Formula	Space group	System	Theory	Remark	Result	observed
calcium orthostannate	Pbam, no. 55	at 12 GPa	r2SCAN	-	average volume per atom 12.1 Å³/atom	Ca2SnO4 (Pbam) at ambient pressure: volume = 13.02 Å³/atom (diffraction)
InGa2AlAs4	Amm2	-	r2SCAN+D4	-	computed minimum vertical band gap 0.896 eV	-
Ti2CN4	P-3m1, no. 164	-	HSE06	doubtful	enthalpy of formation -0.92 eV per atom	-
LiNbO3-type magnesium titanate	R3c, no. 161	-	rigid-ion Morse (force field)	without LO-TO splitting	ω_max(Γ) 822 cm^-1	MgTiO3 (R-3): highest zone-centre phonon = 714 cm⁻¹ (powder, 293 K, Raman spectroscopy)
ZrIBr2	Ama2, no. 40	-	rVV10	-	enthalpy of formation -1.55 eV per atom	-
Zn3Hg2S2Te3	R3m, no. 160	-	PBEsol	-	lowest zone-center optical phonon frequency (negative if imaginary) 18.35 cm^-1	-
GaInTe	P3m1, no. 156	+2% uniaxial strain along [0001]	PET-OMAD-S (machine-learned potential)	-	average volume per atom 26.5 Å³/atom	-
Zr2HfCN2	Immm, no. 71	-	optB88-vdW	-	average volume per atom 12.3 Å³/atom	-
spinel zinc gallate	-	-1.5% uniaxial strain along [111]	PET-OMat-S (machine-learned potential)	-	average volume per atom 10.7 Å³/atom	-
AuPtScMg	F-43m, no. 216	on the lattice of MgScPtCu	rSCAN	-	DOS within ~0.2 eV of EF 0.425 states/eV per atom; mean Fermi speed 8.827 10⁵ m/s	-
PbSnNi2O6	R3, no. 146	-	HISS	-	polycrystalline shear wave velocity 3.193 km s⁻¹; ΘD (elastic) 474.1 K	-
Be2Si2PSb3	C2, no. 5	-	MACE-MPA-0 (machine-learned potential)	without LO-TO splitting	ω_max(Γ) 519 cm^-1	-